Calculated properties

Compound, Symmetry, System, experiment, Functional, Remark, Result
Fe2RhCo, "Cmmm, orthorhombic", -, -, DFT (PBEsol), -, unit-cell edge length b 11.62 Å; calculated density 9.373 g/cc; nearest-neighbor distance averaged over all atoms 2.480 Å
GeS, -, sheet, -, DFT (PBE), doubtful, unit-cell edge length b 4.466 Å
InB3N4, "Imm2, orthorhombic", at 3 GPa, -, rev-vdW-DF2, doubtful, unit-cell edge length b 11.70 Å
CdSnO2, "Pm, monoclinic", -, -, PBE+D3(BJ), doubtful, unit-cell edge length b 3.921 Å; c lattice constant 9.405 Å
cadmium metastannate, "C2/m, monoclinic", -, "CdSnO3 (perovskite type, Pnma): density = 7.615 g/cm³ (X-ray cell volume)", DFT (PBEsol), -, unit-cell edge length b 3.244 Å; c lattice constant 7.378 Å; calculated density 6.805 g/cc; nearest-neighbor distance averaged over all atoms 2.052 Å; conventional unit-cell parameter β 106.6 deg
CuC2N2S2, -, 2D slab, -, DFT-LDA, -, unit-cell edge length b 5.409 Å; nearest-neighbor distance averaged over all atoms 1.397 Å; geometric thickness (center to center of the outermost atoms) 3.256 Å
KLiAu2S2, "Amm2, orthorhombic", -0.8% biaxial strain in the (001) plane, -, DFT (PBE), -, unit-cell edge length b 5.824 Å; c lattice constant 8.515 Å; calculated density 5.291 g/cc; nearest-neighbor distance averaged over all atoms 2.512 Å; shortest bond length from K to its first coordination sphere 3.033 Å; distance from K to its farthest first-shell neighbor 3.745 Å
LuOH, Fddd, at 9 GPa, -, DFT (PBE), -, unit-cell edge length b 8.126 Å; c lattice constant 10.27 Å; calculated density 8.591 g/cc; nearest-neighbor distance averaged over all atoms 2.101 Å; average distance from the Lu site to its 6 nearest neighbors 2.139 Å
Ga, Cmce, -0.5% biaxial strain in the (100) plane, "Ga (Cmce): a = 4.523, b = 7.661, c = 4.524 Å (diffraction, on the paper's own axes)", DFT (PBEsol), -, unit-cell edge length b 7.594 Å; c lattice constant 4.454 Å
AuAlF4, "Cmmm, orthorhombic", -, -, r2SCAN+D3(BJ), doubtful, unit-cell edge length b 7.899 Å
MoTeO6, "Pmn21, orthorhombic", -1.5% biaxial strain in the (010) plane, -, rev-vdW-DF2, doubtful, unit-cell edge length b 13.79 Å; out-of-plane strain normal to (010) 1.910 %
Pd3NiSi8, "Cmmm, orthorhombic", -, -, DFT-LDA, doubtful, unit-cell edge length b 11.53 Å